Calculated properties

Formula	Space group	Case	lab value	Method	Remark	Result
Cl6 In1 Y1	C2/c, #15	-	-	vdW-DF-cx	-	mean electron mass 1.10 electron masses
C₄H₁₂Cl₂PtS₂	P2₁/c, #14	-	-	HSE06+D3	-	volume 12 Å³ per atom
Al5N3As2	R3m	-	-	PET-OMat-S (machine-learned potential)	without LO-TO splitting	top optical phonon 765 cm⁻¹
Pt1 Pu1	Cmcm, #63	-	saturation moment per atom 0.1 μB (CrB type, approximate, magnetization)	PBEsol+SOC	-	net moment 2.4 μB per atom
Bi2 Ca4 O1	I4/mmm, #139	-	-	r2SCAN meta-GGA	-	energy of formation -1.7 eV per atom
O8 Ta3	Pmma, #51	-	a = 16.702, b = 3.84, c = 8.929 Å (diffraction, on the paper's own axes)	r2SCAN meta-GGA	-	lattice constant a 16.85 Å; lattice constant b 3.883 Å; lattice constant c 9.034 Å; density 7.537 g/cm³; mean distance to the nearest neighbour 1.950 Å; shortest distance from O to its first shell of neighbours 1.896 Å
Fe1 Ga5 Zr6	Immm, #71	-	-	r2SCAN meta-GGA	-	net moment 0.2 μB per atom
Al1 Cu2 In1 Y1	I4mm, #107	at 5 GPa	-	r2SCAN meta-GGA	-	density of states within about 0.2 eV of the Fermi level 0.484 states/eV per atom
Ag1 C2 Ge1 Mo4	P6̄m2, #187	-	-	HSE06 hybrid DFT	-	bulk modulus 207 GPa
Mo3 Se2 Te6 Ti1	P3m1, #156	-	-	DFT-LDA	-	density of states within about 0.4 eV of the Fermi level 0.281 states/eV per atom
Y3As2Bi	P-3m1	P3m1 order with 17% unlike pairs	-	HSE06 hybrid DFT	doubtful: it includes the strain energy of another functional's geometry	energy relative to the P-3m1 order with 33% unlike pairs -3.325 meV/atom
Cd1 O4 Zn3	P4̄m2, #115	-	-	r2SCAN meta-GGA	-	mean electron mass 0.13 electron masses
Zr8Nb	I4/mmm	-	-	DFT (PBEsol)	-	bulk modulus 98 GPa
Au1 Cu1 Pd2 Zn1	Cmcm, #63	-	-	DFT (PBEsol)	-	bulk modulus 175 GPa
Cl2 F1 La1	P6₃/mmc, #194	biaxially strained by +0.8% in the (0001) plane	-	SevenNet-l3i5+D3(BJ) (machine-learned potential)	-	volume 24 Å³ per atom
Cr1 N1 Ru2 Zn1	P4/mmm, #123	-	-	DFT (PBEsol)	-	density 9.225 g/cm³; mean distance to the nearest neighbour 2.104 Å; lattice constant a 3.978 Å; lattice constant c 3.794 Å; mean distance from the Ru site to its 2 nearest neighbours 1.989 Å
Ba1 Ca1 Pb1	Pnma, #62	biaxially strained by -0.5% in the (100) plane	-	r2SCAN meta-GGA	-	theoretical band gap 0.5 eV
Al1 Fe7 N2	P4/mmm, #123	cell parameters taken from Fe₇InN₂	-	DFT (PBEsol)	-	mean distance to the nearest neighbour 2.026 Å; mean distance from the Al site to its 12 nearest neighbours 2.640 Å
Ag2 Al6 Co1 Ru1	P3m1, #156	-	-	SevenNet-0 (machine-learned potential)	-	volume 16 Å³ per atom
Ti4FePd3	P4/mmm	-	-	r2SCAN meta-GGA	-	lattice constant a 2.863 Å; lattice constant c 14.41 Å; density 7.966 g/cm³; mean distance to the nearest neighbour 2.673 Å
As2Ga2S3Te3	R3m	-	-	r2SCAN+rVV10	-	volume 23 Å³ per atom
thortveitite-type In₂Si₂O₇	-	biaxially strained by -4.5% in the (010) plane	-	HSE06 hybrid DFT	-	theoretical smallest direct gap 4.789 eV; energy relative to the unstrained cell 41.60 meV/atom; mean in-plane stress, positive in tension -12.09 GPa
Mo2 S1 Se3	P3m1, #156	biaxially strained by +1.5% in the (0001) plane	-	HSE06@PBE	-	theoretical band gap 1.0 eV
ilmenite CdSnO₃	R3̄, #148	-2.4% axial strain in the [11̄00] direction	unstrained CdSnO3 (ilmenite, R-3): band gap 3.07 eV	evGW@r2SCAN	-	theoretical band gap 3.1 eV